DFT results

HSE06 predicts that the Cu2SnSSe2 (110) surface (space group Cmc2_1) (11.8 Å film) has a calculated direct gap E_g,dir of 0.971 eV. PBEsol gives a neutral Mn antisite on the S site in BaMnS2O8 (space group R-3) (36-atom cell) (remark: doubtful: the cell isn't fully relaxed) a calculated largest energy gap near the Fermi level of 0.836 eV and a calculated E_LUMO − E_HOMO of 0.000 eV. PBEsol gives LaCo2As2 (space group I4/mmm) an a-axis lattice constant of 4.035 Å, a c lattice constant of 10.24 Å, a theoretical density of 8.103 g cm⁻³, a mean nearest-neighbour (NN) spacing of 2.496 Å and a minimum atomic pair distance r_min of 2.325 Å. When it is measured, a = 4.044, c = 10.52 Å (298 K, diffraction). r2SCAN predicts that Ti3MoSi4 (space group Pmmm) has an a-axis lattice constant of 3.519 Å, a b lattice parameter of 4.364 Å, a c lattice constant of 7.508 Å, a theoretical density of 5.069 g cm⁻³, a mean nearest-neighbour (NN) spacing of 2.569 Å and an average bond length from Mo to its 12 closest atoms of 2.752 Å. r2SCAN gives Co4CuNi3P4 (space group I-42m) a DOS near E_F (about ±0.4 eV) of 0.395 states/eV per atom and an alloy formation enthalpy from the P4/nmm parent compounds CoNiP and CoCuP of 1.536 meV/atom. r2SCAN predicts that the (11-20) surface of Ta4AuC2As (space group P-6m2) (8.1 Å film) has a surface energy σ of 2.5 J/m². PBEsol gives an In-for-Mo substitution in β-MoB2 (space group R-3m) (25% In) a DOS near E_F (about ±0.4 eV) of 0.277 states/eV per atom. PBEsol gives the (001) surface of MnCO3 (space group P2/c) (11.6 Å film) (remark: not the ground state) an E_vac − E_CBM of 3.4 eV. LDA predicts that a neutral Bi monovacancy in a sheet of ZnBi2F12 (30-atom cell) has a calculated largest energy gap near the Fermi level of 1.286 eV and a calculated E_LUMO − E_HOMO of 0.112 eV. r2SCAN predicts that Co7B3 (space group P6_3mc) has a DOS near E_F (about ±0.4 eV) of 0.653 states/eV per atom, a spin polarization around the Fermi energy of -56.14 % and a maximum atom-resolved spin moment of 1.600 Bohr magnetons. r2SCAN predicts that a neutral Sn monovacancy in Ba3Zn2Sn2 (space group C2/m) (28-atom cell) has a DOS near E_F (about ±0.4 eV) of 0.587 states/eV per atom. TPSS gives InAl5Sb5As (space group Pm) a hole effective mass (harmonic mean over directions) of 0.170 m₀. r2SCAN+SOC predicts that Hf4Ta4GaSi3 (space group P2) (remark: doubtful: it includes the strain energy of another functional's geometry) has an alloy formation enthalpy from the Ima2 parent compounds HfTaGa and HfTaSi of -2.660 meV/atom. PBEsol predicts that the TlCdSbBr6 (11-20) surface (space group P312) (14.3 Å film) has an E_vac − E_CBM of 3.7 eV. PBE0 predicts that a S-for-Cl substitution in Sr2HFCl2 (space group P-4m2) (1 in 16) has a calculated largest energy gap near the Fermi level of 3.528 eV, a calculated E_LUMO − E_HOMO of 2.345 eV, a cell spin magnetic moment of 1 Bohr magnetons and a maximum atom-resolved spin moment of 0.738 Bohr magnetons. r2SCAN predicts that a vanadium-for-Ag substitution in α′-Ag3In (space group Pm-3m) (1 in 24) has a DOS near E_F (about ±0.4 eV) of 0.360 states/eV per atom, a spin polarization around the Fermi energy of 10.04 %, a cell spin magnetic moment of 2.986 Bohr magnetons and a maximum atom-resolved spin moment of 2.908 Bohr magnetons. vdW-DF3-opt2 gives the Ga2AlAs3 (100) surface (space group C2) (18.0 Å film) (remark: doubtful: it includes the strain energy of another functional's geometry) a surface energy σ of 0.8 J/m². r2SCAN predicts that the Sc2Cu2Bi (101) surface (space group P4/mbm) (5.0 Å film) has a work function Φ of 3.3 eV. r2SCAN gives a Si-for-Al substitution in Y2CoAl (space group P4/mmm) (1 in 8) a DOS near E_F (about ±0.4 eV) of 0.457 states/eV per atom, a spin polarization around the Fermi energy of 18.18 %, a cell spin magnetic moment of 6.747 Bohr magnetons and a maximum atom-resolved spin moment of 1.583 Bohr magnetons. LDA predicts that the IrNiSi (001) surface (space group P4/nmm) (11.9 Å film) has a calculated bandgap of 0.0 eV. HSE06 predicts that the FrLuSe2 (11-20) surface (space group R-3m) (8.2 Å film) has an E_vac − E_CBM of 1.9 eV. PET-OMAD-S (machine-learned potential) gives a Nb-for-Ti substitution (site 2 of 2) in Ti4SnPN2 (space group P-6m2) (1 in 16) a substitution energy of 1.0 eV. LDA gives the TaNbSn (110) surface (space group I4mm) (12.4 Å film) a DOS near E_F (about ±0.2 eV) of 1.116 states/eV per atom. LDA predicts that the B2 AgCd (110) surface (7.0 Å film) has a surface energy σ of 1.0 J/m². HSE06 predicts that the Ti2Co2Pd (101) surface (space group P4/mbm) (9.3 Å film) has a calculated bandgap of 0.0 eV. PBEsol predicts that a Ta-for-Y substitution in AlB2-type YB2 (1 in 8) has a 589 nm reflectivity of 36.77 %, an index of refraction n for 589 nm light of 2.958, an optical constant k at λ = 589 nm of 1.746, an index of refraction n for 193 nm light of 2.377 and an optical constant k at λ = 193 nm of 1.686. HSE06+D3(BJ) predicts that an Al-for-Bi substitution (next to 3 S) in sulphotsumoite (Bi3Te2S) (1 in 18) has a substitution energy of -0.8 eV. PBEsol gives CuZn2GaSe4 (space group R3m) a DOS near E_F (about ±0.4 eV) of 0.207 states/eV per atom. r2SCAN gives Cs2SnBrCl3I2 (space group Fmm2) an E_f of -1.5 eV atom⁻¹. HSE06 predicts that MnAu2Ag (space group I-4m2) has a calculated bandgap of 0.0 eV. HISS gives an As-for-Se substitution in a sheet of Bi2S2Se (1 in 7) an E_vac − E_VBM of 6.9 eV. PBEsol predicts that the (11-20) surface of VWTaC3 (space group P3m1) (7.6 Å film) has a DOS near E_F (about ±0.2 eV) of 0.541 states/eV per atom.